crystal, symmetry, case, theory, lattice thermal conductivity κL in the c direction at 300 K from the phonon BTE with the r2SCAN functional [W/(m K)], observed
rhombohedral TiSeS, R3m, temperature: 300, r2SCAN+rVV10, 3.64, "TiSeS (alloy, P-3m1): thermal conductivity = 0.96 W/(m K) (300 K, less the electrons' part)"